Computed values

Crystal; Space group; Case; Method; Remark; Result; lab value
ordered In0.5Ga1.5O3; Cm; +1.5% biaxial strain in (001), no Poisson relaxation; PBE+D4; -; theoretical smallest direct gap 1.366 eV; In0.5Ga1.5O3 (alloy, monoclinic beta-Ga2O3 type (dominant), C2/m): band gap = 4.55 eV (film)
MgCu2-type Al2Ca; -; -; DFT (PBE); -; "density of states within about 0.2 eV of the Fermi energy 0.474 states/eV per atom; ΔE relative to P6/mmm -74.43 meV/atom"; -
AlAgCo; P3m1; +2.4% biaxial strain in (0001), no Poisson relaxation; DFT (PBE); -; net magnetic moment μ 0.36 μ_B/atom; -
SnTe2 (tin ditelluride); Fd-3m; -; DFT (PBE); -; "density ρ 6.124 g cm⁻³; mean NN distance 2.997 angstrom; lattice parameter a 11.75 angstrom; ⟨d⟩ from the Te site to its 3 NNs 2.997 angstrom"; -
ZrBr (zirconium(I) bromide); R-3m; +2.4% biaxial strain in (0001), no Poisson relaxation; r2SCAN+rVV10; doubtful; density of states within about 0.2 eV of the Fermi energy 0.150 states/eV per atom; -
Mg3Hg3SeTe5; P3m1; -; HSE06 hybrid DFT; -; theoretical E_gap 0.96 eV; -
SiC (carborundum); R-3m; under uniaxial strain of -1.6% in the [11-20] direction; DFT (PBE); -; mean transverse strain ε_trans 0.195 %; -
Cu4Na2S3; C2/m; -2.4% (010) biaxial strain; SevenNet-0 (machine-learned potential); -; volume 16.2 Å3/atom; unstrained Cu4Na2S3 (C2/m): volume = 16.50 Å³/atom (diffraction)
VNbIr2O8; Pmmm; -; SevenNet-0 (machine-learned potential); -; volume 11.3 Å3/atom; -
Sn2Si4C5Ge; P3m1; -; DFT (PBEsol); -; volume 13.7 Å3/atom; -
ordered Ge0.75Sn0.25; P3m1; -; r2SCAN meta-GGA; without LO-TO splitting; ω_max(Γ) 271 cm^-1; -
Ti2PbBaO6; P4/mmm; -2.25% biaxial strain in (001), no Poisson relaxation; DFT (PBEsol); -; "mean NN distance 2.099 angstrom; shortest Ti nearest-neighbour distance 1.931 angstrom; longest Ti bond length in the first coordination shell 1.998 angstrom"; -